Calculated properties

When unstrained KO3Cl (P21/m) is measured, the band gap is 8.0 eV (reflection and photoemission yield spectra). With r2SCAN0, we obtain for monoclinic KO3Cl (+0.75% shear strain between [100] and [010]) a calculated bandgap energy of 8.2 eV.

With PBE, we obtain for Ni5Ge3 (space group C2/c, no. 15) (-3% biaxial strain in the (100) plane, other dimensions held) a DOS within ~0.4 eV of E_F of 0.540 states/eV per atom, an energy relative to the unstrained structure of 27.03 meV per atom and an average in-plane stress (tensile positive) of -12.87 GPa.

Experiment gives InAs (cubic, F-43m) a density of 5.67 g/cm³ (298 K). With PBEsol, we obtain for rock salt InAs a ρ of 6.962 g cm⁻³, a ⟨d_NN⟩ of 2.828 angstrom, a lattice constant a of 5.657 angstrom and a shortest In–X distance (X any atom) of 2.828 angstrom.

Calculations on a sheet of WMoSe4 with PBE yield a lowest zone-center optical phonon frequency (negative if imaginary) of 99.85 1/cm.

When Al0.25Ga0.75N (alloy, amorphous) is measured, the optical gap is 4.1 eV (film, from transmission cutoff near 300 nm, UV-visible transmission). With PBE+D4, we obtain for Ga3AlN4 (space group R-3m) (+0.75% biaxial strain in the (0001) plane) a calculated bandgap energy of 1.0 eV.

With SevenNet-l3i5 (machine-learned potential), we obtain for hcp Li (space group P63/mmc) (+3.6% biaxial strain in the (11-20) plane, other dimensions held) an energy relative to the unstrained structure of 4.369 meV per atom and an average in-plane stress (tensile positive) of 0.982 GPa.

Calculations on ordered AlP0.25As0.75 (space group P-43m, no. 215) with r2SCAN yield a ρ of 3.394 g cm⁻³, a ⟨d_NN⟩ of 2.415 angstrom, a lattice constant a of 5.624 angstrom and a mean Al-site bond distance (CN = 4) of 2.436 angstrom.

With r2SCAN+rVV10, we obtain for cubic HfO2 (space group Fm-3m) an orientationally averaged effective hole mass (harmonic average) of 0.707 mₑ.

With HSE06, we obtain for Zr2SnMoSe8 (space group P2/m, no. 10) a calculated bandgap energy of 0.0 eV.

Calculations on MgScAlO4 (space group R3m) (-1.6% uniaxial strain along [11-20]) with PBEsol yield an average strain perpendicular to the loading direction of 0.507 %.

Experimentally, ScAlO3 (Pnma) has a = 5.231, b = 7.2, c = 4.936 Å (293 K, diffraction, on the paper's own axes). Experimentally, unstrained ScAlO3 (perovskite, Pnma) has a density of 4.28 g/cm³. Calculations on ScAlO3 perovskite (space group Pnma) (-3% uniaxial strain along [001]) with PBEsol yield a lattice constant a of 5.257 angstrom, a lattice constant b of 7.290 angstrom, a unit-cell parameter c of 4.777 angstrom, a ρ of 4.351 g cm⁻³, a ⟨d_NN⟩ of 1.912 angstrom and a min. Al–1NN distance of 1.865 angstrom.

Calculations on ZrSiC2 (space group P63mc, no. 186) with HSE06@PBE yield a calculated lowest direct bandgap of 1.105 eV.

Experiment gives MoSe2 (3-layer polytype, R3m) an optical gap of 1.51 eV (nanostructure, 2 layers, photoluminescence). Calculations on 3R-MoSe2 (+1% biaxial strain in the (0001) plane) with HSE06@PBE yield a calculated bandgap energy of 1.1 eV.

Calculations on Al4GeO8 (space group C2/m) with MACE-MPA-0 (machine-learned potential) yield a G_Hill of 95.34 GPa, a Hill-averaged Young's modulus of 240.8 GPa, a ν_H of 0.263, an aggregate compressional wave velocity V_P of 8.762 km/s, a polycrystalline shear wave velocity of 4.969 km/s and a Debye temperature (elastic) of 758.3 K.

With LDA, we obtain for ZrNb2N3 (space group Immm, no. 71) (-2% biaxial strain in the (001) plane) a DOS within ~0.2 eV of E_F of 0.319 states/eV per atom.

Calculations on corundum-type Rh2O3 (+1.6% biaxial strain in the (0001) plane, other dimensions held) with PBE yield an orientationally averaged effective hole mass (harmonic average) of 2.084 mₑ, an energy relative to the unstrained structure of 8.635 meV per atom and an average in-plane stress (tensile positive) of 7.689 GPa.

With PBEsol, we obtain for TiPtSi (space group Pnma, no. 62) (+1% biaxial strain in the (010) plane) (remark: without LO-TO splitting) an ω_max(Γ) of 442 1/cm.

Calculations on ordered Ga0.5Al0.5Sb (space group R3m, no. 160) with PBE yield a lattice constant a of 4.402 angstrom, a unit-cell parameter c of 21.55 angstrom, a ρ of 4.686 g cm⁻³, a ⟨d_NN⟩ of 2.694 angstrom, a min. Ga–1NN distance of 2.693 angstrom and a largest Ga–ligand distance in the first coordination shell of 2.695 angstrom.

With r2SCAN, we obtain for Ta2Al3C4 (space group P63/mmc) (at 2.5 GPa) a lattice constant a of 3.272 angstrom, a unit-cell parameter c of 21.40 angstrom, a ρ of 8.219 g cm⁻³, a ⟨d_NN⟩ of 2.045 angstrom, a min. Ta–1NN distance of 2.201 angstrom and a largest Ta–ligand distance in the first coordination shell of 2.436 angstrom.

With PET-OMAD-S (machine-learned potential), we obtain for RbMgBi (space group P4/nmm, no. 129) a lowest zone-center optical phonon frequency (negative if imaginary) of 48.48 1/cm.

Calculations on PdCo2Si3 (space group P4mm, no. 99) with SevenNet-l3i5 (machine-learned potential) (remark: doubtful: it relaxed to a cell whose proportions differ from the given one's by over 8%) yield a lowest zone-center optical phonon frequency (negative if imaginary) of 65.44 1/cm.

Calculations on La2NiSnO6 (space group Fm-3m, no. 225) (at 10 GPa) with HSE06 yield a magnetization M of 0.2 Bohr magnetons per atom.

With PW91, we obtain for a sheet of BN (+2.4% biaxial strain in its plane) a lowest zone-center optical phonon frequency (negative if imaginary) of 813.3 1/cm.

With MACE-MPA-0 (machine-learned potential), we obtain for BaCaZr2O6 (space group P4/mmm, no. 123) an E_f of -3.3 eV per atom.

With PET-OMat-S (machine-learned potential), we obtain for InScAl2N4 (space group P3m1) a volume of 13 Å^3/atom.

With r2SCAN, we obtain for LiZnVF6 (space group P42nm, no. 102) a magnetization M of 0.2 Bohr magnetons per atom.

With HSE06@PBE, we obtain for a sheet of Bi2Te2S (remark: doubtful) an ionization energy of 5.7 eV.

Calculations on Y3Sc2AlN6 (space group P3m1, no. 156) (-2.4% uniaxial strain along [11-20]) with PBE yield an average strain perpendicular to the loading direction of 0.650 %.

Calculations on MnFe2 (space group C2/m, no. 12) (+1.2% uniaxial strain along [001]) with PBEsol yield a largest Mn–ligand distance in the first coordination shell of 2.491 angstrom and an average strain perpendicular to the loading direction of -0.253 %.

Calculations on PdAu3 (space group P-6m2, no. 187) with PBEsol yield a C13 of 132.7 GPa, a C33 of 246.9 GPa, a C44 of 25.74 GPa, a ν_H of 0.404, an aggregate compressional wave velocity V_P of 3.605 km/s and a polycrystalline shear wave velocity of 1.446 km/s.

Calculations on MoSeTe (space group P63mc, no. 186) with rev-vdW-DF2 yield a volume of 23 Å^3/atom.

Calculations on LaAgO2 (space group R-3m, no. 166) (+2% uniaxial strain along [0001]) with PBEsol yield an average strain perpendicular to the loading direction of -0.644 %.